Pt2Ga3 in P-3m1 | r2SCAN | density of states N(E) averaged over approximately EF ± 0.2 eV 0.227 states/eV per atom | direction-averaged ωp 5.452 eV | intraband plasma energy for polarisation parallel to the basal plane 6.030 eV | bare c-axis plasma frequency ωp,c 4.055 eV | bulk resistivity × MFP, directional mean 15.24 10⁻¹⁶ Ω m² | in-plane ρ0 × λ (⊥ c) 12.65 10⁻¹⁶ Ω m²
divanadium carbide in #164 | r2SCAN | density of states N(E) averaged over approximately EF ± 0.2 eV 0.402 states/eV per atom | avg. Fermi velocity vF 2.262 10⁵ m/s | in-plane ρ0 × λ (⊥ c) 22.50 10⁻¹⁶ Ω m²
NaCl-type yttrium monosulfide, -1.6% (001) biaxial strain | r2SCAN | density of states N(E) averaged over approximately EF ± 0.2 eV 0.420 states/eV per atom | avg. Fermi velocity vF 9.221 10⁵ m/s | direction-averaged ωp 7.046 eV | intraband plasma energy for polarisation parallel to the basal plane 7.110 eV | bare c-axis plasma frequency ωp,c 6.915 eV | bulk resistivity × MFP, directional mean 9.881 10⁻¹⁶ Ω m²
Ag2InGa in P4/mmm, on the lattice of Ag2InSn | LDA | density of states N(E) averaged over approximately EF ± 0.2 eV 0.347 states/eV per atom | avg. Fermi velocity vF 11.53 10⁵ m/s
Ti2GaC MAX phase in P63/mmc | PBE | density of states N(E) averaged over approximately EF ± 0.2 eV 0.345 states/eV per atom
Lu-Ni-Sn compound LuNi2Sn in #225, in the LuPd2Sn lattice | AM05 | density of states N(E) averaged over approximately EF ± 0.2 eV 0.746 states/eV per atom | avg. Fermi velocity vF 3.755 10⁵ m/s | largest on-site spin moment 0.000 Bohr magnetons
calcium ruthenium phosphide CaRu2P2 in #139 | PBEsol | density of states N(E) averaged over approximately EF ± 0.2 eV 0.281 states/eV per atom | direction-averaged ωp 4.231 eV | intraband plasma energy for polarisation parallel to the basal plane 3.892 eV | bare c-axis plasma frequency ωp,c 4.838 eV | bulk resistivity × MFP, directional mean 17.24 10⁻¹⁶ Ω m² | in-plane ρ0 × λ (⊥ c) 20.20 10⁻¹⁶ Ω m²
W7Mo in Pm-3 | PBEsol (remark: doubtful) | density of states N(E) averaged over approximately EF ± 0.2 eV 0.326 states/eV per atom
CaF2-type PtGa2, -3% (110) biaxial strain | PBE | density of states N(E) averaged over approximately EF ± 0.2 eV 0.369 states/eV per atom | avg. Fermi velocity vF 10.64 10⁵ m/s | mean in-plane normal stress in the tension-positive convention -4.545 GPa
ZrCu2In in Fm-3m | LDA | density of states N(E) averaged over approximately EF ± 0.2 eV 0.318 states/eV per atom | avg. Fermi velocity vF 7.058 10⁵ m/s
α-titanium | r2SCAN | density of states N(E) averaged over approximately EF ± 0.2 eV 0.902 states/eV per atom | avg. Fermi velocity vF 3.017 10⁵ m/s | direction-averaged ωp 3.902 eV | intraband plasma energy for polarisation parallel to the basal plane 3.836 eV | bare c-axis plasma frequency ωp,c 4.030 eV | bulk resistivity × MFP, directional mean 12.07 10⁻¹⁶ Ω m² [experiment: plasma energy = 2.52 eV (Drude fit by eye to infrared optical constants)]
rock-salt scandium monosulfide in #225, under uniaxial strain of +1.6% in the [001] direction | optB86b-vdW | density of states N(E) averaged over approximately EF ± 0.2 eV 0.521 states/eV per atom | avg. Fermi velocity vF 7.247 10⁵ m/s | direction-averaged ωp 6.696 eV | intraband plasma energy for polarisation parallel to the basal plane 6.753 eV | bare c-axis plasma frequency ωp,c 6.581 eV | bulk resistivity × MFP, directional mean 8.464 10⁻¹⁶ Ω m²
niobium zirconium titanium nitride Nb2ZrTiN4 in #99 | r2SCAN+SOC | density of states N(E) averaged over approximately EF ± 0.2 eV 0.418 states/eV per atom
tantalum molybdenum carbide TaMoC2 in #164, in the TaNbC2 lattice | PBEsol | density of states N(E) averaged over approximately EF ± 0.2 eV 0.603 states/eV per atom | avg. Fermi velocity vF 3.447 10⁵ m/s
Pt-In compound Pt2In3 in #164 | PBEsol | density of states N(E) averaged over approximately EF ± 0.2 eV 0.234 states/eV per atom | direction-averaged ωp 5.250 eV | intraband plasma energy for polarisation parallel to the basal plane 5.735 eV | bare c-axis plasma frequency ωp,c 4.114 eV | bulk resistivity × MFP, directional mean 18.28 10⁻¹⁶ Ω m² | in-plane ρ0 × λ (⊥ c) 15.57 10⁻¹⁶ Ω m²
hexagonal close-packed zinc, at a pressure of 20 GPa | BLYP | density of states N(E) averaged over approximately EF ± 0.2 eV 0.247 states/eV per atom | avg. Fermi velocity vF 11.51 10⁵ m/s | direction-averaged ωp 8.980 eV | intraband plasma energy for polarisation parallel to the basal plane 7.994 eV | bare c-axis plasma frequency ωp,c 10.68 eV | bulk resistivity × MFP, directional mean 8.577 10⁻¹⁶ Ω m² [experiment: Zn (P63/mmc) at ambient pressure: plasma energy = 10 eV]